Simulation summary

compound	space group	experiment	method	optical birefringence	RI
Ba2O8Sn3	P21/m	-	r2SCAN0, of the electrons alone, at long wavelengths	0.046	1.749
CuMg2O8V2	P21/c	-	HSE06, on the structure from r2SCAN, of the electrons alone, at long wavelengths	0.100	1.966
Sr3Al2O6	I4/mmm	Sr3Al2O6 (Pa-3): refractive index 1.728 (powder, at 589 nm, grain immersion)	PBE0, of the electrons alone, at long wavelengths	0.009	1.810
Mo3O12Rb2Th	C2/c	-	r2SCANh, of the electrons alone, at long wavelengths	0.089	1.791
ordered Mg0.2Zn0.8O	Cmc21	-	r2SCAN, of the electrons alone, at long wavelengths	0.024	1.972
defect chalcopyrite Ga2MnSe4	-	-	HSE06, on the structure from r2SCAN, of the electrons alone, at long wavelengths	0.033	2.474
Sr2MnTiO5	Ima2	-	HSE06, on the structure from r2SCAN+U, of the electrons alone, at long wavelengths	0.065	2.076
ErNaO6Ti2	Pmn21	-	r2SCAN, of the electrons alone, at long wavelengths	0.101	2.350
HfO4Zn2	C2/m	-	HSE06, of the electrons alone, at long wavelengths	0.079	1.895
chalcopyrite MgP2Si	I-42d	-	HSEsol, of the electrons alone, at long wavelengths	0.038	2.754
rock-salt CaTe	Fm-3m	-	PBE0, of the electrons alone, at long wavelengths	0.000	2.385
scheelite-type CrO4Y	-	-	HSE06, on the structure from r2SCAN+U, of the electrons alone, at long wavelengths	0.068	2.151
Li7O16W5	P1	-	HSE06, on the structure from r2SCAN+U, of the electrons alone, at long wavelengths	0.333	2.183
Cu3Se4Ta	I-42m	-	r2SCAN, of the electrons alone, at long wavelengths	0.090	3.539
MgN2Ti	R-3m	-	r2SCANh, of the electrons alone, at long wavelengths	0.696	2.989
ordered In0.5Al0.5Sb	P-4m2	-	HSEsol, of the electrons alone, at long wavelengths	0.001	3.380